DFT results

Measurements on bulk SiO2 (P42/mnm) find an optical gap of 8.75 eV (single crystal, 290 K, optical absorption threshold). When the (110) face of orthorhombic tridymite (silicon dioxide) in C222_1, #20 (8.7 Å slab) is calculated with HSE06@PBE, the calculated smallest direct gap is 7.164 eV.
When a (110)-oriented film of zinc(II) selenide (approximately 10 Å thick) is calculated with revTPSS, the calculated smallest direct gap is 2.056 eV.
When the (11-20) surface of In4AlAs2Sb3 in R3m (9.0 Å film) is calculated with HSEsol, the calculated smallest direct gap is 1.264 eV.
As measured, bulk LiNbO3 (R3c) has a smallest direct gap of 4.3 eV (single crystal, 298 K, direct transition). When ilmenite-type LN (11-20) in R-3, #148 (5.2 Å slab) is calculated with HSE06@PBE, the calculated smallest direct gap is 5.717 eV.
Experiment gives bulk RuSi0.5Ge0.5 (alloy, P213) a band gap of 0.2 eV (electrical transport). We ran hybrid DFT (HSE06) on the (001) surface of Ru2GeSi in P21 (9.7 Å film) and found that its calculated smallest direct gap is 0.556 eV.
When bulk Ta2O5 (Amm2) is measured, the band gap is 4.0 eV (powder, diffuse reflectance). We ran PBE0@PBE on the (010) surface of Ta2O5 in Cmmm (6.6 Å film) and found that its calculated smallest direct gap is 5.387 eV.
We ran DFT-LDA on a (10-11)-oriented film of BaCd2Sb2 (slab thickness of about 7 Å, indexed in the ordered cell, Ba atoms nearest the surface replaced with Sr) and found that its calculated smallest direct gap is 0.774 eV.
When Ga2AlAs3 in Imm2 is calculated with HSE06@PBE, the calculated smallest direct gap is 1.620 eV.